## Ni2LiS4 (space group Fd-3m, no. 227)
GGA-PBE results
cell volume per atom: 16.4 Å^3/atom

## NbP (space group I41md, no. 109), -3% biaxial strain parallel to (001)
PET-MAD-S 1.6 (machine-learned potential) results
lowest zone-centre optic mode frequency (negative when imaginary): 179.7 cm⁻¹

## ordered Cd0.5Zn0.5SiO3 (space group R3, no. 146), -3% uniaxial strain parallel to [1-100]
GGA-PBEsol results
cell volume per atom: 9.7 Å^3/atom

## tetragonal WO3 (space group P4/nmm, no. 129), ε_biax = -4.5% in the (110) plane, all other strains zero
GGA-PBEsol results
calculated E_g: 0.45 eV
measured: unstrained WO3 (monoclinic, P21/c): band gap = 2.8 eV

## SnGe3Se4 (space group Pm), -1% uniaxial strain along [100]
DFT-LDA results
remark: doubtful
hole conductivity effective mass (directional harmonic mean): 0.369 mₑ

## ordered In0.5Al1.5Se3 (space group Cm, no. 8)
r2SCAN meta-GGA results
cell volume per atom: 23.7 Å^3/atom

## ordered ZrSSe0.5Te0.5, sheet
r2SCAN meta-GGA results
remark: doubtful: it includes the strain energy of another functional's geometry
formation enthalpy: -1.39 eV/atom

## SnZrTe4, sheet, uniaxial strain of +1.6% parallel to the shortest primitive vector
PET-OMAD-S (machine-learned potential) results
E(ε) − E(0): 1.166 meV per atom
σ_2D (uniaxial, tensile positive): 0.469 N/m

## ScTaO4 (space group P-1), +0.5% uniaxial strain along [100]
HSEsol results
calculated E_g: 4.92 eV

## ordered Cd0.25Mg0.75O (space group P3m1, no. 156)
GGA-PBEsol results
calculated density: 4.002 g/cm³
mean NN distance: 1.995 Å
cell parameter a: 3.336 Å
c-axis length: 10.73 Å
average distance from the Mg site to its 4 nearest neighbors: 1.995 Å

## alpha-Sn (space group Fd-3m), at 3 GPa
GFN1-xTB (tight binding) results
longitudinal wave speed c_L in a polycrystal: 3.881 km s⁻¹
speed of sound (shear waves, polycrystal): 1.557 km s⁻¹
elastic-constant Debye temperature T_D: 163.9 K
measured: Sn (gray, Fd-3m) at ambient pressure: Debye temperature = 210 K (calorimetric, low-temperature limit); Sn (phase not stated) at ambient pressure: longitudinal speed of sound = 3.32 km/s (bulk (plate) velocity); Sn (β-Sn (white), I41/amd) at ambient pressure: transverse speed of sound = 1650 m/s (293 K)

## ordered Sn0.25Ge0.75Te (space group Cm, no. 8), ε_biax = +2.4% in the (001) plane, all other strains zero
SCAN results
electron effective mass: 0.21 mₑ

## CoCs2SiO4 (space group Cmc21, no. 36), spin polarization neglected
GGA-PBEsol results
energy difference ΔE relative to the calculation started from ferromagnetic (FM) order: 1440 meV per Co atom

## HfO2 (space group P-3m1, no. 164)
PBE+D3(BJ) results
mean NN distance: 2.108 Å
cell parameter a: 3.240 Å
c-axis length: 4.662 Å
average distance from the O site to its 3 nearest neighbors: 2.108 Å

## skutterudite CoSb3, +0.5% uniaxial strain parallel to [111]
r2SCAN meta-GGA results
cell volume per atom: 23.2 Å^3/atom
measured: unstrained CoSb3 (Im-3): volume = 23.05 Å³/atom (diffraction)

## AlFeLa2O6 (space group P4/mmm, no. 123), pressure: 10 GPa
r2SCAN meta-GGA results
remark: doubtful
magnetic moment: 0.23 μB per atom